ordered Cd$_{0.4}$Zn$_{0.6}$S (space group Cm, monoclinic); DFT-HSE06; volume per atom: 22.0 Å³ per atom
Co6Pt2Ni (space group C2/m); DFT-PBEsol; volume per atom: 11.5 Å³ per atom
rutile MgF2 (space group P42/mnm); r²SCAN+D4; volume per atom: 10.8 Å³ per atom [expt.: volume = 10.73 Å³/atom (diffraction)]
ordered Sn$_{0.6}$Si$_{0.1}$Ge$_{0.3}$ (space group R3m, rhombohedral); DFT-PBEsol; volume per atom: 29.5 Å³ per atom
Cs3NaS2 (space group P-4m2); DFT-HSE06; volume per atom: 40.8 Å³ per atom
antipolar orthorhombic zirconium oxide; DFT-r2SCAN; volume per atom: 11.3 Å³ per atom [expt.: ZrO2 (P21/c): volume = 11.88 Å³/atom (diffraction)]
silicon(IV) sulfide (space group Pna2$_1$, orthorhombic); DFT-r2SCAN; volume per atom: 22.2 Å³ per atom [expt.: SiS2 (I-42d): volume = 21.34 Å³/atom (diffraction)]
Y$_2$PtAl (space group P4/mmm, tetragonal); DFT-r2SCAN; volume per atom: 22.3 Å³ per atom
LuSc$_3$C$_2$F$_4$ (space group Cm, monoclinic); DFT-PBEsol; volume per atom: 12.9 Å³ per atom
Pt$_4$AuCu (space group P4/mmm, tetragonal); EAM (force field); volume per atom: 14.7 Å³ per atom
GaAlBP$_3$ (space group Imm2, orthorhombic); DFT-HSE06; volume per atom: 17.2 Å³ per atom
SrCaMg2Hg4Al4 (space group C2/m); DFT-PBEsol; volume per atom: 22.1 Å³ per atom
Rb$_2$TeAt$_6$ (space group I4/m, tetragonal); DFT-HSE06; volume per atom: 48.5 Å³ per atom
Ti$_4$Ta$_3$CrN$_6$ (space group C2/m, monoclinic); PET-OMat-S (machine-learned potential); volume per atom: 11.0 Å³ per atom
ordered Al$_{1.5}$In$_{0.5}$Cu (space group Fmm2, orthorhombic); DFT-PBEsol; volume per atom: 15.7 Å³ per atom
Zr4TiC4N (space group Imm2); DFT-r2SCAN; volume per atom: 12.4 Å³ per atom
AgCu$_9$ (space group Pmmm, orthorhombic); r²SCAN+rVV10; volume per atom: 11.9 Å³ per atom
ScBiS$_2$ (space group C2/c, monoclinic); DFT-PBEsol; volume per atom: 23.9 Å³ per atom
wurtzite zinc monoxide (space group P6$_3$mc, hexagonal); CHGNet 0.3.0 (machine-learned potential); volume per atom: 12.4 Å³ per atom [expt.: volume = 11.80 Å³/atom (diffraction)]
Ba2RhAgN (space group P4/mmm); optB88-vdW; volume per atom: 26.1 Å³ per atom
ordered Ba$_{0.5}$Sr$_{0.25}$Ca$_{0.25}$Te (space group P2/m, monoclinic); TM; volume per atom: 38.4 Å³ per atom
Sb$_3$AsN$_4$O$_4$ (space group P1, triclinic); DFT-PBEsol; volume per atom: 18.7 Å³ per atom
CeIrGa$_3$ (space group Fmm2, orthorhombic); DFT-r2SCAN; volume per atom: 19.0 Å³ per atom
KTlInTiCl6 (space group R3); HISS; volume per atom: 30.5 Å³ per atom